Computed values

| Compound | Symmetry | Case | measured | Theory | Remark | Result |
|---|---|---|---|---|---|---|
| ullmannite (NiSbS) | - | (0 0 1) face, 5.9 Å film | bulk NiSbS (P213): band gap 0 eV (metallic, no gap) | PBEsol | - | calculated band gap E_g 0.0 eV |
| (0 0 1) Ti5VRh6 surface | Immm, No. 71 | 12.1 Å film | - | r2SCAN | - | specific surface energy 2.3 J/m^2 |
| (11-20) ScHf3C2S2 surface | P3m1, No. 156 | 8.4 Å film | - | PBEsol | - | workfunction 3.4 eV |
| Ti2NbCN2 | I4mm, No. 107 | - | - | HSE06 | - | DOS near E_F (about ±0.2 eV) 0.273 states/eV per atom |
| Cd5S2Se2Te | P1, No. 1 | neutral Cd monovacancy (next to 3 S and 1 Se), 30-atom cell | - | r2SCAN | - | calculated largest energy gap near the Fermi level 1.253 eV; calculated energy gap between occupied and unoccupied states 0.000 eV |
| B20 RuGe | P213 | C substituting for Ge, 1 in 16 | - | r2SCAN | - | calculated energy gap between occupied and unoccupied states 0.083 eV |
| SrCaAg2 | Pmma, No. 51 | neutral native Sr interstitial, 32-atom cell | - | HSE06 | - | DOS near E_F (about ±0.4 eV) 0.494 states/eV per atom |
| (0 0 1) TaV2N surface | C2/m, No. 12 | 11.3 Å film | - | PBEsol | - | DOS near E_F (about ±0.2 eV) 0.791 states/eV per atom; spin polarization around the Fermi energy -13.45 % |
| MgAuF5 | P-1, No. 2 | neutral Au monovacancy, 28-atom cell, from the pure elements | - | PBEsol | - | ΔE_f 6.1 eV |
| NiFe3Co3 | Fmm2, No. 42 | - | - | r2SCAN | - | net magnetic moment μ 2.1 μ_B/atom |
| Hf4SnS10 | C2/m, No. 12 | nanosheet, 2 layers | - | r2SCAN+D3(BJ) | - | energy of cleavage 0.3 J/m^2 |
| (1 0 0) Pd4Au2Cu5 surface | C2/m, No. 12 | 12.8 Å film | - | r2SCAN+SOC | doubtful | DOS near E_F (about ±0.2 eV) 0.361 states/eV per atom |
| MoPd6Zn | P4/mmm | - | - | SG4 | - | DOS near E_F (about ±0.4 eV) 0.649 states/eV per atom |
| (1 0 0) Ni2GaGe2 surface | Pmmn, No. 59 | 8.0 Å film | - | r2SCAN | - | workfunction 4.7 eV |
| WIrRh3Ni3 | P-4m2, No. 115 | - | - | PBEsol | - | DOS near E_F (about ±0.4 eV) 1.341 states/eV per atom; spin polarization around the Fermi energy -3.63 %; maximum spin magnetic moment on a single atom 0.245 μ_B |
| ScHfCoCu | F-43m, No. 216 | - | - | BEEF-vdW | - | net magnetic moment μ 0.0 μ_B/atom |